Calculated properties

With MACE-MPA-0 (machine-learned potential), we obtain for orthorhombic BaPb (space group Cmcm, No. 63) (+0.8% isotropic strain within the (001) plane) an atomic volume of 43.1 Å³ per atom.

Calculations on a sheet of CdFePBr with HSE06 (remark: not the ground state) yield a calculated energy gap of 0.00 eV.

Calculations on cubic carbon (space group Fd-3m, No. 227) with PBEsol+D3(BJ) yield an atomic volume of 5.6 Å³ per atom. In experiments on C (Fd-3m), the volume is 5.67 Å³/atom (293 K, diffraction).

Calculations on rhombohedral AuInO2 (space group R-3m, No. 166) (-2% strain applied along the [11-20] axis) with r2SCAN yield a lattice parameter a of 3.324 Å, a lattice constant c of 18.66 Å, a density ρ of 9.721 g/cm³, a ⟨dNN⟩ of 2.083 Å, a shortest In–neighbor distance in the first coordination shell of 2.173 Å and a longest center-to-vertex distance in the In coordination polyhedron of 2.193 Å.

Calculations on tetragonal TaNbTe8 (space group P422, No. 89) with MACE-MPA-0 (machine-learned potential) yield an atomic volume of 29.7 Å³ per atom.

With RPBE, we obtain for SrCd (space group Pm-3m) an atomic volume of 35.9 Å³ per atom. Experiment gives it a volume of 32.07 Å³/atom (diffraction).

With BLYP, we obtain for rhombohedral TaNb2HfC3 (space group R3m, No. 160) (in the TaNb2VC3 lattice) an electronic density of states near the Fermi level (within about 0.2 eV) of 0.370 states/eV per atom.

With LAK, we obtain for cubic Sn3As4 (space group I-43d, No. 220) (remark: doubtful: it includes the strain energy of another functional's geometry) a formation energy of 0.12 eV/atom.

With PBEsol, we obtain for cubic Cu3Hg3P4 (space group P-43m, No. 215) a density ρ of 8.128 g/cm³, a ⟨dNN⟩ of 2.493 Å, a lattice parameter a of 5.720 Å and an average Hg-site bond length (8 nearest neighbors) of 2.862 Å.

With r²SCAN+D3(BJ), we obtain for trigonal Pt4S3Se5 (space group P3m1, No. 156) (ε_biax = +2.4% in the (0001) plane, all other strains zero) a ⟨dNN⟩ of 2.487 Å, a shortest Se–neighbor distance in the first coordination shell of 2.508 Å and a longest center-to-vertex distance in the Se coordination polyhedron of 2.520 Å.

With PBE, we obtain for tetragonal MnFe4 (space group I4/mmm, No. 139) (-2% isotropic strain within the (001) plane) (remark: doubtful) an electronic density of states near the Fermi level (within about 0.2 eV) of 1.240 states/eV per atom, a spin polarization near EF of -2.42 %, a maximum local spin moment of 1.602 μB, an E_strained − E_unstrained of 41.13 meV atom⁻¹ and an average of the two in-plane principal stresses (tension taken as positive) of -11.05 GPa.

With MACE-MPA-0 (machine-learned potential), we obtain for trigonal Sn2Si (space group P3m1, No. 156) an atomic volume of 30.2 Å³ per atom.

With PBEsol, we obtain for hexagonal Mg3BiPAs2 (space group P-6m2, No. 187) (pressure: 1.5 GPa) a (V − V0)/V0 of -3.136 %.

With LDA, we obtain for K2InCoF6 (space group Fm-3m) a net spin moment of 0.23 μB/atom.

With MACE-MPA-0 (machine-learned potential), we obtain for orthorhombic Al3P2Sb (space group Imm2, No. 44) a formation energy of -0.44 eV/atom.

With PBE, we obtain for theta-aluminium oxide (+3.38% [001]/[010] shear strain) (remark: without LO-TO splitting) an ω_max(Γ) of 804 cm⁻¹. Experiment gives unstrained Al2O3 (corundum, R-3c) a highest zone-centre phonon of 751 cm⁻¹ (ceramic, Raman backscattering).

Calculations on hexagonal CdHf5 (space group P-62m, No. 189) with rSCAN yield an electronic density of states near the Fermi level (within about 0.2 eV) of 0.681 states/eV per atom.

With LAK, we obtain for a sheet of CuTe2I an ionization potential (IP) of 5.16 eV.

With MACE-MPA-0+D3(BJ) (machine-learned potential), we obtain for a sheet of InGaTe2 an average two-dimensional elastic modulus E2D of 45.02 N/m.

Calculations on orthorhombic PtPdSi2 (space group Pmn21, No. 31) (-1.6% isotropic strain within the (001) plane) with LDA yield an electronic density of states near the Fermi level (within about 0.2 eV) of 0.238 states/eV per atom, an E_strained − E_unstrained of 6.509 meV atom⁻¹ and an average of the two in-plane principal stresses (tension taken as positive) of -4.551 GPa.

Calculations on orthorhombic BaSrHf2O6 (space group Pmm2, No. 25) with MACE-MPA-0 (machine-learned potential) yield an atomic volume of 14.5 Å³ per atom.

With PBE, we obtain for orthorhombic Fe3CoPdAu (space group Amm2, No. 38) an electronic density of states near the Fermi level (within about 0.2 eV) of 0.726 states/eV per atom, a spin polarization near EF of -55.62 % and a maximum local spin moment of 2.883 μB.

With PBEsol, we obtain for tetragonal YScN2 (space group P4/mmm, No. 123) a formation energy of -1.90 eV/atom.

Calculations on monoclinic TiMo2NiSi4 (space group Pm, No. 6) (uniaxial strain ∥ [100]: -3%, transverse dimensions constant) with rev-vdW-DF2 yield an electronic density of states near the Fermi level (within about 0.2 eV) of 0.485 states/eV per atom.